Calculated properties

Within r²SCAN, Reuss's bound at 300 K, calcite-type aluminum orthoborate is found to have a r2SCAN Reuss-averaged bulk modulus at 300 K of 211.7 GPa. In the lab, it shows a bulk modulus of 207.2 GPa (synchrotron powder XRD in a diamond anvil cell at room temperature). Na4GaAlTa2O10 (Cc, monoclinic) was studied in r2SCAN, where its formation energy from the elements equals -2.64 eV atom⁻¹. TlPdF5 (P212121, orthorhombic) was studied in HSE06, where its computed smallest valence-to-conduction band separation at the same k-point equals 1.96 eV. Within r2SCAN, LiCa3Ni8O16 (P1) is found to have a formation energy from the elements of -1.61 eV atom⁻¹. Within r2SCAN, 3R-LaCuO2 is found to have a formation energy from the elements of -2.50 eV atom⁻¹. Within r2SCAN, the (10-14) facet of LuTaP2 (P63/mmc, hexagonal) is found to have an E_vac − EF of 3.87 eV. Within PBEsol, V5C4 (I4/m, tetragonal) is found to have a mean atomic volume of 9.6 Å³ per atom. Within r²SCAN+rVV10, Ba8O7 (Fm-3m, cubic) (remark: the magnetic order is undecided) is found to have a maximum local magnetic moment of 0.05 μ_B, a saturation magnetization of 0.04 T and a magnitude of the spin polarisation of the Fermi-level density of states of 3 %. Within r²SCAN+rVV10, Pt2SnSiSe2 (P21) (temperature: 300) is found to have a phonon thermal conductivity along the c axis at 300 K from r2SCAN Boltzmann transport calculations of 10.97 W/m-K. Within Boltzmann equation in PET-MAD, on a structure that the potential relaxed and DFT didn't, LiZrCoSi (F-43m, cubic) (temperature: 300) is found to have a proportion of lattice thermal conductivity due to interband phonon tunnelling at 300 K (Boltzmann transport, machine-learned interatomic potential) of 5.19 %, a proportion of heat-carrying phonon scattering due to 4-phonon interactions at 300 K (Peierls-Boltzmann equation, machine-learning force field) of 13.3 %, a phonon mean free path at 50% cumulative lattice thermal conductivity at 300 K (BTE, machine-learning potential) of 14.0 nm, a κ_lat (a axis, 300 K, MLIP-BTE) of 2.81 W/m-K, a κ_lat along the b axis at 300 K from the phonon Boltzmann equation with a machine-learned potential of 2.81 W/m-K and a κL,c(300 K) from MLIP + phonon BTE of 2.81 W/m-K. Within Boltzmann transport at a constant relaxation time (r²SCAN's bands fitted to HSE06's, with spin-orbit coupling), TlNbS3 (Pnma, orthorhombic) (temperature: 600, bands: hse06, doping: 19) is found to have an n-type Seebeck coefficient S (10¹⁹ cm⁻³, 600 K, CRTA) of -452 μV K⁻¹, a conductivity effective mass m*c for 10¹⁹ cm⁻³ n-type doping at 600 K of 1.05 m_0, a Nv*K* (n-type, 10¹⁹ cm⁻³, 600 K) of 2.0, a power factor S²σ at optimal electron doping at 600 K for a relaxation time of 10 fs of 22.0 μW/(cm K²), a peak thermoelectric power factor (PF) for electrons along the most favorable axis at 600 K with a constant relaxation time of 10 fs of 61.2 μW/(cm K²) and an n-type PF_best/PF_worst at 600 K and the optimal doping for the best axis of 45.9. The (1 0 0) facet of Nb6InSb (Pm-3, cubic) was studied in r2SCAN, where its E_vac − EF equals 4.05 eV. Within r2SCAN, WO3 (tungsten trioxide) (R3c, rhombohedral) is found to have a modulus of elasticity in shear of 28 GPa and a Young's modulus E of 69 GPa. Within r2SCAN, ordered ZnSe0.25S0.75 (I-42m, tetragonal) is found to have a density ρ of 4.46 g/cc, an E_hull (compound itself excluded from the hull) of 6 meV/atom and an atomization energy per atom of 3.10 eV atom⁻¹. TaWO5 (C2/c, monoclinic) was studied in r²SCAN+U, where its mean atomic volume equals 12.2 Å³ per atom. Within r2SCAN, the (201) surface of HoScGa (Pnma) is found to have a surface energy σ of 1.31 J/m².